We ran SevenNet-0 (machine-learned potential) on MgO7Pb2Si2 (P-421m) and found that its E_form is -2.32 eV atom⁻¹.

We ran SCAN on Al4AuNi (P3m1) (remark: doubtful) and found that its electronic DOS in a window of about ±0.2 eV centered on the Fermi energy is 0.328 states/eV per atom.

When MoN4Na2Si (I-4) ((001)-plane biaxial strain: +3%) is calculated with PET-OMAD-S+D3(BJ) (machine-learned potential), the elastic strain energy is 8.736 meV/atom and the mean in-plane stress σ_∥ (positive = tensile) is 3.406 GPa.

We ran rSCAN on CMoNZr (R3m) (at p = 3 GPa) and found that its electronic DOS in a window of about ±0.2 eV centered on the Fermi energy is 0.363 states/eV per atom and its ⟨v_F⟩ is 5.088 10⁵ m/s.

When O5TiW (Amm2) ((010)-plane biaxial strain: -1%) is calculated with r2SCAN meta-GGA, the volume is 12.8 Å^3/atom.

When Ga3In2P5 (Imm2) ((100)-plane biaxial strain: -1.6%) is calculated with HSE06 hybrid DFT, the calculated minimum direct band gap is 2.025 eV, the reciprocal of the direction-averaged inverse hole effective mass is 0.225 m0, the elastic strain energy is 6.220 meV/atom and the mean in-plane stress σ_∥ (positive = tensile) is -2.818 GPa. In the lab, Ga0.6In0.4P (alloy, F-43m) shows a band gap of 1.85 eV (approximate; 30-35 nm film made by In ion implantation of GaP(111) and annealing).

When FeGaI6 (Cm) (at p = 2 GPa) is calculated with mTASK, the maximum site-projected spin moment is 3.896 μB.

When Co2Fe3Pt (P-3m1) is calculated with MACE-MPA-0 (machine-learned potential), the volume is 12.6 Å^3/atom.

We ran DFT (PBEsol) on Ga5NP4 (Imm2) and found that its calculated band gap E_g is 0.22 eV.

When NbO4Sc (Cmmm) (uniaxially strained by -0.8% along [100]) is calculated with DSH, the calculated band gap E_g is 4.36 eV. In the lab, unstrained NbO4Sc (monoclinic wolframite-type, P2/c) shows a band gap of 4.8 eV (powder, UV-vis diffuse reflectance).

When CoNiTa (Cmcm) is calculated with HSE06 hybrid DFT, the bulk modulus B_0 is 252 GPa.

When AlAs2N2Sb3 (P3m1) is calculated with TASK, the calculated band gap E_g is 0.36 eV.

When Au5CaPb2 (Immm) is calculated with DFT (PBEsol), the bulk modulus B_0 is 73 GPa.

We ran r2SCAN meta-GGA on Li2CaPH (Cmcm) (on the lattice of Li2SrPH) and found that its calculated minimum direct band gap is 1.831 eV.

When I2PdTe (P21/m) is calculated with DFT-LDA (remark: doubtful: this method may have relaxed the cell to another structure than the given one), the electronic DOS in a window of about ±0.2 eV centered on the Fermi energy is 0.146 states/eV per atom.

We ran DFT-LDA on S2Ti (C2/m) (remark: doubtful: it includes the strain energy of another functional's geometry) and found that its E_form is -1.65 eV atom⁻¹. In the lab, S2Ti (hexagonal, P-3m1) shows a formation enthalpy of -407.1 kJ/mol (298 K).